Simulation summary

Task: estimate the r²SCAN result for monoclinic Zn5S3Se2 (space group No. 8) (+3% uniaxial strain parallel to [001]).
Answer: average volume per atom 21 Å3/atom

Task: estimate the PET-OMAD-S (machine-learned potential) result for tetragonal dipotassium disilicate (K2Si2O5) (space group No. 88) (+2% (110) biaxial strain).
Answer: average volume per atom 17 Å3/atom
In the lab, unstrained K2Si2O5 (Cc) shows a volume of 15.15 Å³/atom (150 K, diffraction).

Task: estimate the GGA-PBEsol result for rhombohedral Cd2SSe (space group No. 166).
Answer: average volume per atom 21 Å3/atom

Q: What does SevenNet-l3i5 (machine-learned potential) give for cubic tin(IV) oxide (SnO2) (space group No. 227)?
A: The average volume per atom is 30 Å3/atom.
Experiment gives SnO2 (P42/mnm) a volume of 11.97 Å³/atom (diffraction).

Task: estimate the GGA-PBE result for monoclinic Y3Sc4InN8 (space group No. 6) (at a pressure of 1.5 GPa).
Answer: average volume per atom 13 Å3/atom

Q: What does GGA-PBEsol give for tetragonal SrMn2BiO6 (space group No. 107)?
A: The average volume per atom is 11 Å3/atom.

Task: estimate the SevenNet-l3i5 (machine-learned potential) result for monoclinic HfZrN2 (space group No. 12) (ordered variant in R-3m).
Answer: average volume per atom 12 Å3/atom

Task: estimate the SevenNet-l3i5 (machine-learned potential) result for cubic Cs2AgAlH6 (space group No. 225).
Answer: average volume per atom 16 Å3/atom

Task: estimate the EAM (force field) result for PtCoCu2 (space group R3m).
Answer: average volume per atom 12 Å3/atom

Q: What does LDA give for monoclinic CuGaBr4 (space group No. 12) (-1% uniaxial strain parallel to [010])?
A: The average volume per atom is 22 Å3/atom.

Q: What does PBE+D3(BJ) give for InNbP2Cl2 (space group P2/m)?
A: The average volume per atom is 22 Å3/atom.

Q: What does r²SCAN give for Co2CuPtAl4 (space group P1)?
A: The average volume per atom is 13 Å3/atom.

Task: estimate the RPBE result for tetragonal LuIn2Ga (space group No. 123).
Answer: average volume per atom 24 Å3/atom

Q: What does GGA-PBEsol give for defect chalcopyrite cadmium gallium telluride (-1.5% uniaxial strain parallel to [001])?
A: The average volume per atom is 31 Å3/atom.
Experimentally, unstrained CdGa2Te4 (I-4) has a volume of 31.32 Å³/atom (diffraction).

Task: estimate the LDA result for trigonal TiSnS3Te (space group No. 156) (+1% (0001) biaxial strain).
Answer: average volume per atom 22 Å3/atom

Task: estimate the rev-vdW-DF2 result for orthorhombic ScB2N3 (space group No. 63) (at a pressure of 4 GPa).
Answer: average volume per atom 9 Å3/atom

Q: What does rev-vdW-DF2 give for MgGeO2 (space group P4/nmm)?
A: The average volume per atom is 13 Å3/atom.

Task: estimate the GGA-PBE result for In2Ga2As3P (space group P3m1) (+2% biaxial strain in the (10-10) plane).
Answer: average volume per atom 27 Å3/atom

Q: What does r²SCAN give for 3C-SiC (space group F-43m) (-1.5% uniaxial strain along [110])?
A: The average volume per atom is 10 Å3/atom.
Experimentally, unstrained SiC (F-43m) has a volume of 10.35 Å³/atom (diffraction).

Q: What does optB88-vdW give for tetragonal Cd3SSe2 (space group No. 119)?
A: The average volume per atom is 28 Å3/atom.

Q: What does MACE-MPA-0+D3(BJ) (machine-learned potential) give for trigonal CdHgTe2 (space group No. 156) (at a pressure of 2 GPa)?
A: The average volume per atom is 34 Å3/atom.

Task: estimate the GGA-PBEsol result for cubic sodium wolframate (Na2WO4) (space group No. 227) (+1.6% (001) biaxial strain).
Answer: average volume per atom 14 Å3/atom
As measured, unstrained Na2WO4 (Fd-3m) has a volume of 13.59 Å³/atom (298 K, diffraction).

Task: estimate the r²SCAN+rVV10 result for orthorhombic boron nitride (BN) (space group No. 42) (+2.4% (010) biaxial strain).
Answer: average volume per atom 9 Å3/atom
Measurements on unstrained BN (F-43m) find a volume of 5.91 Å³/atom (diffraction).

Task: estimate the MACE-MPA-0 (machine-learned potential) result for MnFeCo2Ni4 (space group Pmm2) (-2% uniaxial strain along [100]).
Answer: average volume per atom 11 Å3/atom